Computed values

[DFT (r2SCAN)] ScNaSi2O6 pyroxene: ΔE_f = -3.16 eV atom⁻¹
[DD-r2SCANH with spin-orbit coupling] SrAg2SiS4 (I222): calculated band-gap energy = 2.17 eV; vs expt.: SrAg2SiS4 (tetragonal Ag2BaGeS4 type, I-42m): band gap = 2.08 eV (powder, diffuse reflectance)
[r2SCANh] tetragonal AlFeSr2O6 (P4/mmm) (remark: the magnetic order is undecided): net magnetic moment μ = 0.39 μB per atom
[r2SCAN+U] triclinic Fe10O11 (P-1): average volume per atom = 10.4 A^3/atom
[r2SCAN+DMFT at 600 K with a fixed double counting, paramagnetic] orthorhombic Cr2V2C3 (Cmcm), double counting: fixed, bands: r2scan, kelvin: 600: E_g (DMFT, paramagnetic) = 0.0 eV, m*/m_band (DMFT) = 1.27, linear specific-heat coefficient γ (DMFT, per f.u.) = 13.1 mJ/(mol K²), largest long-lived local moment along one axis in paramagnetic DMFT = 0.25 μB, largest instantaneous local magnetic moment along one axis from DMFT = 1.92 μB
[r2SCAN+rVV10] rhombohedral Hf3Li5Se8 (R-3m), (01-12) facet: E_surf = 0.60 J/m²
[DFT (r2SCAN)] tetragonal CdCuAgSiS4 (I-4): average volume per atom = 20.6 A^3/atom
[DFT (r2SCAN)] tetragonal Fe5Ge (P4/mmm): average volume per atom = 12.1 A^3/atom
[DFT (r2SCAN)] monoclinic Be2MgTe3 (Cc): ΔE_f = -0.62 eV atom⁻¹
[DFT (r2SCAN)] YTh2Si2 (P4/mbm), (310) surface: E_surf = 1.33 J/m²
[r2SCAN+DMFT at 300 K with a fixed double counting, paramagnetic] rhombohedral IrMn3Hf2 (R-3m), double counting: fixed, bands: r2scan, kelvin: 300: E_g (DMFT, paramagnetic) = 0.0 eV, largest long-lived local moment along one axis in paramagnetic DMFT = 1.06 μB, largest instantaneous local magnetic moment along one axis from DMFT = 2.39 μB
[DFT (r2SCAN)] Cu2Sb-type AlMnGe: net magnetic moment μ = 0.80 μB per atom; vs expt.: saturation moment per atom = 0.567 μB (Cu2Sb type)
[DFT (r2SCAN)] C40 TaSi2 (P6_422): mass per unit volume = 9.11 g/cm3, E_compound − E_competing phases = -104 meV/atom, cohesive energy of the solid = 6.22 eV atom⁻¹, D(E_F) = 0.31 per eV per atom; vs expt.: density = 9.14 g/cm³ (hexagonal, theoretical density)
[r2SCAN+rVV10] monoclinic SnZrF6 (P2/c), (010) facet: IP = 6.45 eV
[DFT (r2SCAN)] FeCo7 (Fm-3m): maximum local magnetic moment = 2.93 μB, μ_0M_s = 2.06 T, magnitude of the spin polarisation P at the Fermi energy = 59 %, energy gain of the FM state over the most stable alternative spin configuration = 161.4 meV per magnetic atom
[DFT (r2SCAN)] LiGaSi (F-43m), (100) surface (remark: may be polar): E_surf = 1.01 J/m²
[DFT (r2SCAN)] CaAlO(BO3) (Ccc2): average volume per atom = 12.9 A^3/atom; vs expt.: volume = 12.89 Å³/atom (diffraction)
[HSE06 fit to orders] rhombohedral VAlO3 (R3c), transition: Curie: T_C^MFA (HSE06 total-energy mapping) = 65 K, Curie-Weiss temperature from HSE06 energy mapping = 65 K, HSE06 spin-wave bandwidth from exchange constants fitted to magnetic orderings = 38 meV, spin stiffness D (HSE06, fit to magnetic orderings) = 29 meV Å²
[DFT (r2SCAN)] tiemannite (HgSe): ΔE_f = -0.25 eV atom⁻¹; vs expt.: formation enthalpy = -58 kJ/mol, or -0.301 eV/atom (α, 298 K, average of high-temperature measurements, third law vapour pressure)
[DFT (r2SCAN)] Ag: modulus of elasticity in shear = 29.3 GPa, modulus of elasticity = 80.3 GPa; vs expt.: shear modulus = 30.3 GPa (fcc), Young's modulus = 75.8 GPa (fcc, average)
[r2SCAN+rVV10] tetragonal CaRb2Cl4 (I4/mmm): mass per unit volume = 2.56 g/cm3, E_compound − E_competing phases = 25 meV/atom, cohesive energy of the solid = 3.82 eV atom⁻¹
[DFT (r2SCAN)] Y3Ni3Ga8 (Immm), (123) surface, no spin: E_surf = 1.32 J/m²
[DFT (r2SCAN)] tetragonal Ir2ScO6 (P4_2/mnm) (remark: the magnetic order is undecided): maximum local magnetic moment = 0.20 μB, μ_0M_s = 0.00 T, magnitude of the spin polarisation P at the Fermi energy = 0.00 %, energy gain of the FM state over the most stable alternative spin configuration = -2 meV per magnetic atom
[DFT (r2SCAN)] stannite-type InZn2CuS4, (001) facet: E_surf = 0.74 J/m²